Computed values

| Formula | Symmetry | System | Functional | Remark | Result | experimental value |
|---|---|---|---|---|---|---|
| cadmoselite (cadmium(II) selenide) | - | neutral vacancy on the Cd sublattice, 36-atom cell, Cd-rich | r2SCAN | - | formation energy 3.86 eV | - |
| KRbPd3Te4 | Fdd2 | - | PBE | - | volume 32.3 Å³/atom | - |
| boron monophosphide (BP) | P-6m2 | 2D sheet, 2 layers | HSE06@PBE | - | calculated smallest direct gap 1.134 eV | BP (F-43m): smallest direct gap = 4.25 eV (film, photo- and electroreflectance) |
| Fe2CoPt3Ni2 | R3m | - | PET-OMat-S (machine-learned potential) | - | volume 13.2 Å³/atom | - |
| Ge6SiC | P3m1 | Mn substituting for Si, 1 in 4 | r2SCAN | - | density of states within about 0.4 eV of the Fermi level 0.129 states/eV per atom; spin polarisation near the Fermi level 29.75 %; net spin moment of the cell 3.503 μB; largest spin moment on one atom 3.494 μB | - |
| Li4MnFe3As4O16 | Pm | - | HSE06 | not the ground state; doubtful: it includes the strain energy of another functional's geometry | energy of mixing from LiMnAsO4 and LiFeAsO4 in the Pnma structure 0.451 meV/atom | - |
| Al12P9SbAs2 | Cm | - | HSE06@PBE | - | calculated band gap 1.62 eV | - |
| CdSnHg2Te2S2 | P4/mmm | - | PBE | - | volume 26.7 Å³/atom | - |
| InGaSSe | R3m | sheet, 1 layer | r²SCAN+D3(BJ) | doubtful | ionization energy 6.68 eV | - |
| digallium tetrachloride (GaCl2) | Pnna | (001) face, 4.7 Å film | PBEsol | - | ionization energy 6.90 eV | - |
| (100)-oriented PdZnAl4 surface | I422 | 12.4 Å film | PBE | - | work function 4.28 eV | - |
| tin monocarbide (SnC) | P63mc | neutral Sn-on-C antisite (site 1 of 3), 48-atom cell, Sn-rich | PBE+D3(BJ) | doubtful: it includes the strain energy of another functional's geometry | formation energy 4.93 eV | - |
| Al7P3SbAs3 | P1 | - | PET-OMat-S (machine-learned potential) | - | bulk modulus 70 GPa | - |
| ordered Mo0.5W0.5S1.5Se0.5 | P3m1 | P substitutional on S (site 3 of 6), 4.17% P | RPBE | - | calculated gap between filled and empty levels 0.000 eV | - |
| ordered Ge0.25Si0.75 | P1 | neutral H interstitial, 24-atom cell, Si-rich | PET-OMAD-S (machine-learned potential) | - | formation energy 1.27 eV | - |
| GaAlO3 | R-3 | Co substitutional on Ga, 1 in 8 | PBEsol | - | net spin moment of the cell 4 μB; largest spin moment on one atom 2.793 μB | - |